{"compound": "titanium carbosilicide", "space_group": "P6_3/mmc, no. 194", "method": "DFT-r2SCAN", "bulk elastic modulus [GPa]": 193, "observed": "bulk modulus 185.6 GPa"}
{"compound": "tantalum(IV) carbide", "space_group": "Fm-3m, no. 225", "method": "DFT-r2SCAN", "bulk elastic modulus [GPa]": 336, "observed": "bulk modulus 330 GPa"}
{"compound": "metallic rhodium", "space_group": "Fm-3m, no. 225", "method": "DFT-r2SCAN", "bulk elastic modulus [GPa]": 280, "observed": "bulk modulus 270.5 GPa (fcc)"}